Simulation summary

Calculations on In2 La1 O6 Y1 [#156] (under 9 GPa) with HSE06@PBE yield a calculated direct gap Eg,dir of 3.271 eV.
With PBEsol, we obtain for ordered Mg0.4Zn0.6O [#160] ((0001) in-plane biaxial strain of +2.4%) a calculated direct gap Eg,dir of 1.165 eV. Experimentally, Mg0.4Zn0.6O (alloy, wurtzite, P63mc) has an optical gap of 4.35 eV (film, 298 K, approximate, excitonic absorption edge, barrier layers, optical transmittance).
With PBEsol, we obtain for O6 Sn1 Sr2 Zr1 [#225] a calculated direct gap Eg,dir of 4.130 eV.
Calculations on K1 S1 Sc1 Te1 [#25] with revPBE yield a calculated direct gap Eg,dir of 1.503 eV.
Calculations on cristobalite-type BPO4 with LDA yield a calculated direct gap Eg,dir of 8.047 eV.
Calculations on Al1 Ga2 N3 [#36] ((001) in-plane biaxial strain of -2.4%) with HSE06@PBE yield a calculated direct gap Eg,dir of 4.103 eV. When Al1 Ga2 N3 (alloy, P63mc) is measured, the band gap is 4.09 eV (film, photoluminescence peak).
Calculations on Pb2 Se4 Si1 [#14] (+3% [001] uniaxial strain) with PBE yield a calculated direct gap Eg,dir of 1.815 eV.
Calculations on N8 Sn1 Zr5 [#216] with vdW-DF-cx yield a calculated direct gap Eg,dir of 0.843 eV.
Calculations on Al1 F6 Na1 Rb2 [#225] (using the K2NaAlF6 cell parameters) with PBE0@PBE yield a calculated direct gap Eg,dir of 10.82 eV.
With HSE06@PBE, we obtain for Ag1 As1 Cl1 In1 [#156] ((0001) in-plane biaxial strain of -2%) a calculated direct gap Eg,dir of 0.973 eV.
Calculations on Mg2GeSiN4 [Pc] (+2.4% uniaxial strain along [100]) with PBEsol yield a calculated direct gap Eg,dir of 3.543 eV.
Calculations on In2GaAlO6 [R3] (+2.4% biaxial strain in the (0001) plane, other dimensions held) with HSE06@PBE yield a calculated direct gap Eg,dir of 3.498 eV.
Calculations on cubic AlBiO3 with HSE06 yield a calculated direct gap Eg,dir of 2.994 eV.
With PBE+U, we obtain for LaHfNO2 [Pmma] a calculated direct gap Eg,dir of 1.332 eV. As measured, LaHfNO2 (Pnma) has a band gap of 3.35 eV.
Calculations on antifluorite Be2C with PBEsol yield a calculated direct gap Eg,dir of 4.112 eV.
With HSEsol, we obtain for rutile TiO2 (-1% [001] uniaxial strain) a calculated direct gap Eg,dir of 3.296 eV. In experiments on unstrained TiO2 (rutile, P42/mnm), the smallest direct gap is 3.2 eV.
Calculations on rock-salt RbBr [#225] with revPBE yield a calculated direct gap Eg,dir of 4.292 eV. In the lab, it shows a band gap of 7.2 eV.
Calculations on Al3 B3 In2 N8 [#6] with PBEsol yield a calculated direct gap Eg,dir of 1.878 eV.
Calculations on O10 Ta3 V1 [#6] ((001) in-plane biaxial strain of -1%) with PBE0 yield a calculated direct gap Eg,dir of 3.732 eV.
With HSE06@PBE, we obtain for ordered Hg0.25Zn0.75S [#6] ((010) in-plane biaxial strain of +1%) a calculated direct gap Eg,dir of 2.062 eV.
Calculations on O4 Si1 Ti1 [#3] with r2SCAN0 yield a calculated direct gap Eg,dir of 6.864 eV.
With WC, we obtain for Ca2TiPbO6 [Fm-3m] a calculated direct gap Eg,dir of 1.931 eV.
With PBEsol, we obtain for Mg3 Se1 Te2 [#187] a calculated direct gap Eg,dir of 1.046 eV.
With HSE06@PBE, we obtain for In3Ga2AlN6 [Cm] (+3.6% shear strain between [001] and [010]) a calculated direct gap Eg,dir of 1.508 eV.
With HSE06, we obtain for As1 O7 V1 Zn2 [#12] a calculated direct gap Eg,dir of 4.148 eV.
With rSCAN, we obtain for β-MoSi2 a calculated direct gap Eg,dir of 0.665 eV.
With HSE06, we obtain for ordered Sn0.75Si0.25O2 [#65] (under 15 GPa) a calculated direct gap Eg,dir of 3.613 eV.
With HSE06, we obtain for Ba1 C1 O1 Sn1 [#156] (using the BaGeCO cell parameters) a calculated direct gap Eg,dir of 1.866 eV.
With PBE0, we obtain for Cl1 H2 Y1 [#191] a calculated direct gap Eg,dir of 2.689 eV.
Calculations on rock-salt BaSe [#225] ((001) in-plane biaxial strain of +0.8%) with HSE06 yield a calculated direct gap Eg,dir of 3.215 eV. In the lab, unstrained BaSe (NaCl structure, Fm-3m) shows a smallest direct gap of 3.66 eV (2 K, at X).
With HSE06+D3(BJ), we obtain for ZrSSe [P3m1] a calculated direct gap Eg,dir of 1.975 eV.
Calculations on Al4 S1 Se2 Te1 [#143] ((0001) in-plane biaxial strain of -1%) with HSE06@PBE yield a calculated direct gap Eg,dir of 1.866 eV.